crystal	symmetry	case	lab value	theory	remark	result
GaAl$_3$AsSb$_3$	P3m1	-	-	r²SCAN	-	lowest zone-centre optic mode frequency (negative when imaginary) 44.43 1/cm
MnFe$_2$Si	Fm$\bar{3}$m	-	saturation moment per atom 0.525 μB (magnetization)	optB86b-vdW	-	net magnetization 0.8 μB/atom
In$_2$Al$_5$P$_3$As$_4$	R3m	same cell size and shape as In$_2$Ga$_5$P$_3$As$_4$	-	r2SCAN+D4	-	computed smallest direct gap 1.989 eV
ZrNbMoRu	F-43m	-	-	HSE06	-	cell volume per atom 17 Å³/atom
Ag$_2$CuRu	P4mm	-	-	r²SCAN	without LO-TO splitting	highest optical phonon frequency at Γ 222 1/cm
LiAlC$_2$O$_6$	R$\bar{3}$	-	-	PBEsol	-	formation energy from the elements -2.0 eV/atom
Rb$_2$Cs$_2$HgP$_2$	R$\bar{3}$m	-	-	DD-RSH-CAM	-	computed smallest direct gap 2.062 eV
Ti$_5$Mo$_3$	P4/mmm	-	-	r²SCAN	-	cell volume per atom 16 Å³/atom
BaSrCdP2	Cmc21	with the lattice vectors of BaSrZnP2	-	PBE0	without LO-TO splitting	highest optical phonon frequency at Γ 286 1/cm
Ca$_4$CdCuO$_6$	C2/m	-	-	MACE-MPA-0 (machine-learned potential)	-	G$_{Hill}$ 43.16 GPa; Young's modulus E in the Hill approximation 112.7 GPa; maximum phonon frequency at Γ (simulation cell) 681.5 1/cm; Poisson's ratio (Hill) 0.306; longitudinal acoustic velocity (polycrystalline average) 5.967 km s⁻¹; transverse acoustic velocity v$_T$ in polycrystalline form 3.157 km s⁻¹
CsK2InCl6	R3	+2% biaxial strain in the (0001) plane, other dimensions held	-	B3PW91	-	computed smallest direct gap 5.479 eV
FrCsKLaI$_6$	F$\bar{4}$3m	-	-	r2SCAN+D3(BJ)	-	maximum phonon frequency at Γ (simulation cell) 156.2 1/cm
Zr$_2$TiOs$_3$	P$\bar{3}$m1	-	-	PET-OMAD-S (machine-learned potential)	-	transverse acoustic velocity v$_T$ in polycrystalline form 2.660 km s⁻¹; elastic Debye temperature θ$_D$ 349.4 K
Ba$_2$SCl$_2$	P$\bar{3}$m1	-	-	LDA	-	elastic constant C$_{33}$ 47.59 GPa; elastic constant C$_{44}$ 24.79 GPa; Poisson's ratio (Hill) 0.325
In$_2$GaAl$_2$Sb$_5$	Imm2	-	-	PBEsol	-	cell volume per atom 31 Å³/atom
TiFeCo$_3$Au	R3m	-	-	TM	doubtful	net magnetization 1.0 μB/atom